compound; symmetry; system; functional; remark; result; experiment
copper; -; -; revPBE; -; "density of states within about 0.2 eV of the Fermi energy 0.298 states/eV per atom; average Fermi velocity 11.19 10⁵ m/s; Hill shear modulus 45.44 GPa; E_Hill 122.1 GPa; single-crystal elastic constant C11 155.2 GPa; single-crystal elastic constant C12 117.5 GPa"; shear modulus = 45 GPa (fcc), Young's modulus = 124 GPa (wire), C11 = 168.4 GPa (single crystal, 300 K, adiabatic), C12 = 123 GPa (fcc, single crystal, 298 K)
In4Cl3Br; P4/mmm; -; PET-MAD-S 1.6 (machine-learned potential); -; wavenumber of the lowest-lying optical phonon at the Brillouin zone centre (negative if imaginary) -45.96 cm^-1; -
orthorhombic magnesium germanium nitride; Pna21; +3% [010] uniaxial strain; PET-OMat-S (machine-learned potential); -; "E_strained − E_unstrained 6.228 meV atom⁻¹; applied uniaxial stress (σ > 0 for tension) 5.329 GPa"; -
Al2Zr2O7; C2/m; -; r2SCAN; -; mean atomic volume 12.5 Å³/atom; -
titanium niobium nitride (Ti3Nb2N5); R-3m; -; PET-OMAD-S (machine-learned potential); -; formation energy -1.65 eV atom⁻¹; -
HgAl2Te4; I-4; at 4 GPa; LDA; -; effective mass of electrons 0.23 m0; -
W6PtCu intermetallic; Pm-3; -; revPBE; doubtful: it includes the strain energy of another functional's geometry; formation energy 0.18 eV atom⁻¹; -
zinc-blende AlAs; F-43m; +1.5% uniaxial strain along [111]; GW (G0W0@PBE); -; theoretical Eg (direct) 2.805 eV; unstrained AlAs (F-43m): smallest direct gap = 3.02 eV (298 K, at zone centre)
Eu2CdZn intermetallic; P4/mmm; at a pressure of 1 GPa; r2SCAN; -; largest local spin magnetic moment μ_spin 6.509 Bohr magnetons; -
NiGaBO4; Pnma; -; r2SCAN; -; magnetization M 0.00 μB per atom; -
cobalt platinum silicide (CoPtSi2); Pmm2; -; PET-OMat-S (machine-learned potential); -; formation energy -0.49 eV atom⁻¹; -
CdHgPBr; Pmm2; at a pressure of 8 GPa; PBE+SOC; -; theoretical VBM–CBM gap 1.36 eV; -
indium gallium aluminum phosphide (In2GaAl2P5); Cm; (010) plane strained biaxially by -1%; PBE+D3(BJ); -; theoretical VBM–CBM gap 1.62 eV; -
HfTiSi2; P21/m; -; PBEsol; -; density of states within about 0.2 eV of the Fermi energy 0.273 states/eV per atom; -
SnGe5Si2; P3m1; P3m1 order with 40% unlike pairs; LDA; -; density of states within about 0.4 eV of the Fermi energy 0.098 states/eV per atom; -
TiTaMoAl9 intermetallic; Fmm2; -; RPBE; -; mean atomic volume 15.8 Å³/atom; -
tungsten gallium sulfide (W4GaS8); F-43m; (001)-plane biaxial strain: +1.5%, cell clamped out of plane; GFN1-xTB (tight binding); doubtful: the average over energy may be far from the value at the Fermi level itself, and can even change the other way; density of states within about 0.4 eV of the Fermi energy 0.361 states/eV per atom; -
hafnium nitride; P63/mmc; +1.2% [0001] uniaxial strain; MACE-MPA-0 (machine-learned potential); -; mean atomic volume 11.7 Å³/atom; unstrained HfN (Fm-3m): volume = 11.53 Å³/atom (diffraction)
manganese sulfate; Cmcm; spin polarization neglected; PBEsol; -; mean atomic volume 9.7 Å³/atom; MnSO4 (Cmcm): volume = 12.09 Å³/atom (diffraction)
Co2CuAl2 intermetallic; I4/mmm; -; PBEsol; -; "ρλ figure of merit for basal-plane transport 9.399 10⁻¹⁶ Ω m²; out-of-plane (c-axis) ρλ product 15.36 10⁻¹⁶ Ω m²"; -
2H-silver gallium oxide; -; (0001) plane strained biaxially by -1.2%; PET-MAD-S 1.6+D3(BJ) (machine-learned potential); -; "E_strained − E_unstrained 3.502 meV atom⁻¹; ⟨σ∥⟩ (tension positive) -4.057 GPa"; -
TiAsCl; P3m1; (0001) plane strained biaxially by +0.5%; PBE+D3(BJ); -; mean atomic volume 20.6 Å³/atom; -
B2 MnZn; Pm-3m; (001) plane strained biaxially by +0.8%; PBE; -; "density of states within about 0.4 eV of the Fermi energy 0.607 states/eV per atom; highest Γ-point phonon frequency of the simulation cell 238.6 cm^-1; largest local spin magnetic moment μ_spin 3.320 Bohr magnetons; E_strained − E_unstrained -0.003 meV atom⁻¹; ⟨σ∥⟩ (tension positive) 0.075 GPa"; unstrained Mn0.50Zn0.50 (alloy, β1, CsCl type, Pm-3m): ordered moment = 3.4 μB (for Mn, canted, total Mn moment, neutron diffraction)
Ba2Pd4PSi3; P4mm; -; PBE; -; formation energy -0.66 eV atom⁻¹; -